DFT results

CsRbCd2OSe2 in P-1 / mBEEF (remark: doubtful: it includes the strain energy of another functional's geometry) / E_f: -1.14 eV atom⁻¹
PbO in P212121, (001) surface, 13.0 Å film / HISS / theoretical direct band gap: 3.124 eV; vs experimental value: bulk PbO (P4/nmm): smallest direct gap = 2.84 eV (300 K, optical absorption)
HfZr4CN4 in No. 107, lead dopant on a zirconium site (Pb(Zr)) (site 3 of 4), substitution level 1/20 / r²SCAN / DOS near E_F (about ±0.4 eV): 0.267 states/eV per atom
(11-20) ordered In0.5Al0.5As0.5Sb0.5 surface in No. 160, slab thickness = 10.8 Å / PBEsol / valence band maximum below the vacuum level: 4.82 eV
TaCo3 in I4/mmm / SevenNet-0 (machine-learned potential) / volume per atom: 12.1 Å³/atom; vs experimental value: TaCo3 (Pm-3m): volume = 12.36 Å³/atom (diffraction)
Sr2CuGe2O7 in P-421m / r2SCAN+D3(BJ) / largest local spin magnetic moment μ_spin: 0.703 μ_B
(11-20) Pb4SnS4Te surface in No. 160, slab thickness = 6.3 Å / PBEsol (remark: doubtful: the cells may differ in a second way, such as a distortion that only some of them made, so their differences needn't come from the stated change) / electron affinity (EA): 3.99 eV
MgIn2 in P-62m, (10-10) surface, 9.7 Å film / SG4 (remark: doubtful: it includes the strain energy of another functional's geometry) / surface formation energy: 0.69 J/m2
Ti6C5, (110)-cut slab, film thickness ~9 Å / PBEsol / E_vac − E_F: 2.78 eV
Pd6TeS in Amm2 / HSE06 (remark: doubtful: it relaxed to a cell whose proportions differ from the given one's by over 8%) / theoretical energy band gap: 0.00 eV
WS2O in No. 67 / LDA (remark: doubtful: it includes the strain energy of another functional's geometry) / mixing enthalpy with respect to P4/nmm WO3 and P4/nmm WS3: -11.78 meV per atom
Y3Au2Al in No. 123 / HSE06 / volume per atom: 23.4 Å³/atom
(111) L12 VRh3 surface, slab thickness = 6.5 Å / r²SCAN / E_vac − E_F: 5.12 eV
(11-20) VSnO2 surface in No. 166, slab thickness = 9.1 Å / PBEsol (remark: doubtful: the cells may be in different spin or electronic states, so their differences needn't come from the stated change) / E_vac − E_F: 3.82 eV
ordered PdSe0.75S1.25 in No. 156 / r²SCAN (remark: doubtful: it includes the strain energy of another functional's geometry) / E_f: -0.26 eV atom⁻¹
In2GeSTe2 in P3m1, (11-20) surface, 6.2 Å film / HSE06 (remark: doubtful: it includes the strain energy of another functional's geometry) / surface formation energy: 0.13 J/m2
Ca3PbCu4As4F4 in I4mm / PET-MAD-S 1.6 (machine-learned potential) / K_0: 60 GPa
ordered Ge0.75Si0.25 in No. 59 / r²SCAN / unit-cell edge length a: 3.970 Å / cell parameter along the b axis: 7.939 Å / lattice parameter c: 5.595 Å
HfIrCu4 in F-43m, Sc substituting for Hf, 1 in 4 / PET-OMAD-S (machine-learned potential) / substitution energy E_sub: 0.11 eV
Ca5Zn4Ge in P4/mmm, (110) surface, 10.1 Å film / PET-OMat-S (machine-learned potential) / surface formation energy: 0.56 J/m2
HfTaCrN3 in No. 12 / r²SCAN / magnetization M: 0.42 μB/atom
A-type promethium sesquioxide, neutral promethium vacancy (V(Pm)), 30-atom supercell / r²SCAN / mean outward displacement of first-shell atoms from the defect site: 0.201 Å / maximum atomic displacement in the host lattice: 0.953 Å
MgCd6SeTe6 in R3m, neutral Cd vacancy (site 4 of 6), 42-atom cell / HSE06 / theoretical widest DOS gap near the Fermi level E_F: 1.179 eV / theoretical gap between the highest occupied and lowest unoccupied levels: 0.000 eV
BeTl2GeTe4 in No. 121 / PBEsol / Voigt–Reuss–Hill shear modulus: 15.61 GPa / E_Hill: 39.96 GPa / single-crystal elastic constant C11: 44.33 GPa / single-crystal elastic constant C12: 20.92 GPa / single-crystal elastic constant C13: 18.47 GPa / single-crystal elastic constant C33: 72.57 GPa
Pu2O2S in P-3m1, neutral O vacancy, 30-atom cell / r²SCAN / cell spin magnetic moment: 62 μ_B / largest local spin magnetic moment μ_spin: 5.118 μ_B
Sc5AlN6 in Pmmm, neutral O interstitial, 48-atom cell, from the pure elements / LDA (remark: doubtful: it includes the strain energy of another functional's geometry) / defect formation energy: -0.99 eV
BaIn2Te4 in P4/nbm / optB88-vdW / theoretical widest DOS gap near the Fermi level E_F: 0.915 eV / theoretical gap between the highest occupied and lowest unoccupied levels: 0.915 eV
Au3Cu in No. 221 / optPBE-vdW / DOS near E_F (about ±0.4 eV): 0.291 states/eV per atom
Ca2VO3 in Immm, neutral V-on-Ca antisite, 36-atom cell / r2SCAN0 / theoretical widest DOS gap near the Fermi level E_F: 4.693 eV / theoretical gap between the highest occupied and lowest unoccupied levels: 4.693 eV / cell spin magnetic moment: 3 μ_B / largest local spin magnetic moment μ_spin: 2.455 μ_B
MgZr3 in No. 59 / HSE12s / theoretical energy band gap: 0.00 eV
ordered AgGe0.5Si0.5Te2 in No. 42, indium dopant on a germanium site (In(Ge)), substitution level 1/4 / r2SCAN+D3(BJ) / substitution energy E_sub: -0.76 eV
Na6OTe2 in No. 164, neutral tellurium vacancy (V(Te)), 27-atom supercell / HSE06 / theoretical widest DOS gap near the Fermi level E_F: 1.348 eV / theoretical gap between the highest occupied and lowest unoccupied levels: 0.481 eV